Computed values

formula, space group, system, theory, remark, result, measured
ZrTaNb2N4, P3m1, "Ti incorporated on the Ta sublattice, 1 in 4", r2SCAN, -, DOS within ~0.4 eV of EF 0.258 states/eV per atom, -
FeB-type HfSi, Pnma, -, LDA, -, DOS within ~0.2 eV of EF 0.235 states/eV per atom, -
B3 AlAs, -, "(110) facet, 18.2 Å film", PBEsol, -, ionisation energy 5.35 eV, AlAs (F-43m): ionisation energy 6 eV
Al2NP, P3m1, "(11-20) surface, 6.9 Å film", LDA, -, E_vac − E_CBM 3.83 eV, -
In3Sn, I4/mmm, -, PBE, doubtful, DOS within ~0.4 eV of EF 0.466 states/eV per atom, -
PtPdSi2, P21/m, "Ge incorporated on the Si sublattice (site 1 of 2), 12.5% Ge", r2SCAN, -, a 5.621 Å; lattice parameter b 3.566 Å; unit-cell edge length c 6.040 Å; mean dopant–neighbour distance over the 8 closest atoms 2.657 Å; relative change in mean atomic volume 1.177 %, -
LaBO3, Pnma, "(010) surface, 10.2 Å film", PBEsol, -, E_vac − E_CBM 2.65 eV, -
ZrSe3, P21/m, "La substituting for Zr, 12.5% La", r2SCAN, -, DOS within ~0.4 eV of EF 0.302 states/eV per atom, -
LiNbO3, C2/c, "(001) surface, 9.8 Å film", PBEsol, -, ionisation energy 6.27 eV, -
hcp Sc, P63/mmc, -, LDA, -, cell volume per atom 22.5 Å³/atom, volume 25.00 Å³/atom (diffraction)
SnPb5O8, P42212, -, optB86b-vdW, doubtful, hole effective mass (harmonic mean over directions) 1.175 m0, -
TaNbN, P4/nmm, -, PBE, -, lowest optical phonon frequency at Γ (imaginary shown as negative) 96.66 cm-1, -
Cs3RbBr2I2, I4mm, -, PET-OMat-S (machine-learned potential), -, isotropic aggregate VS 1.104 km s⁻¹; Debye temperature from elastic constants 103.0 K, -
ScSbSe2Te, R3m, "two-dimensional crystal, 1 layer", PBE+D3(BJ), -, cleavage energy Ecl 0.49 J m-2, -
TaNbC, P3m1, "(11-20) facet, 6.2 Å film", PBE, doubtful: it includes the strain energy of another functional's geometry, surface energy σ 3.37 J m-2, -
GaSe, P-6m2, "sheet, 1 layer", PBE+D3, -, electron effective mass 0.16 m0, -